Formula	Space group	Method	Atomic volume [Å3/atom]	experiment
Ca6Tl5	Immm, #71	r2SCAN+rVV10	30.2	-
Sr5Bi3	P6_3/mcm, #193	r2SCAN+rVV10	37.9	-
YNiIn2	Cmcm, #63	r2SCAN	20.6	volume = 20.52 Å³/atom (diffraction)
Ca12PdV7O32	P1, #1	r2SCAN	12.6	-
GdIrIn	P-62m	r2SCAN	21.6	-
PbMg7Cd16Se16S8	Pm	HSEsol	26.4	-
CuGeAsSe	R3m, #160	r2SCAN	21.7	-
spinel Co3Se4	Fd-3m	r2SCAN	17.8	Co3Se4 (C2/m): volume = 16.40 Å³/atom (diffraction)
Pd2S3	Pmmn	r2SCAN+rVV10	21.2	-
Mg2HgSe3	Cc, #9	r2SCAN+rVV10	26.9	-
Mg3InN	Pm-3m	r2SCAN	16.5	-
Ta24W7Co	Fmmm, #69	r2SCAN	17.3	-
RhSn	P2_13, #198	r2SCAN	17.1	volume = 16.90 Å³/atom (diffraction)
BiSc6Te5	C2/m	r2SCAN+rVV10	25.4	-
V3SeCl7	P6_3mc, #186	r2SCAN	23.3	-
Mg2ReIr4B2As	P4/mbm, #127	r2SCAN	13.2	-